Calculated properties

## 12R-Ba4ZrRu3O12
HSE06 results
calculated band gap: 1.33 eV

## Fe3Sn2 (#166)
PBEsol results
calculated band gap: 0.00 eV

## KZn4P3 (R-3m)
DD-r2SCANH with spin-orbit coupling results
calculated band gap: 1.28 eV

## GaMoO4 (C2/m)
r2SCAN+U+rVV10 results
calculated band gap: 1.42 eV

## ThW2Si2C (#123)
r2SCAN+rVV10 results
calculated band gap: 0.00 eV

## ScIr6Si4 (#187)
r2SCAN results
calculated band gap: 0.00 eV

## CaTaO2N (#26)
HSE06 results
calculated band gap: 2.62 eV
experimental value: CaTaO2N (alloy, Pnma): band gap = 2.6 eV

## Cu9Al27As17NSe18 (#25)
HSEsol results
calculated band gap: 1.65 eV